Task: estimate the r²SCAN+rVV10 result for La4P3S (space group Cmmm).
Answer: formation energy -2.03 eV/atom

Task: estimate the r2SCAN result for Zr3ON (space group C2/m).
Answer: formation energy -1.90 eV/atom

Q: What does r2SCAN give for BaPtGa (space group P2_13)?
A: The formation energy is -0.92 eV/atom.

Q: What does r²SCAN+rVV10 give for PbS (space group Pnma)?
A: The formation energy is -0.66 eV/atom.
Experiment gives PbS (Fm-3m) a formation enthalpy of -100 kJ/mol (298 K).

Task: estimate the r2SCAN result for Cd4BeSe5 (space group I-4).
Answer: formation energy -0.78 eV/atom

Q: What does r2SCAN give for ZrTa3N4 (space group Pm-3m)?
A: The formation energy is -1.20 eV/atom.

Task: estimate the r2SCAN result for PbFCl-type NdOCl.
Answer: formation energy -3.39 eV/atom
In experiments on it, the formation enthalpy is -980 kJ/mol (powder, 298 K).

Task: estimate the HSE06 result for MgZnSi2As4 (space group I-4).
Answer: formation energy -0.32 eV/atom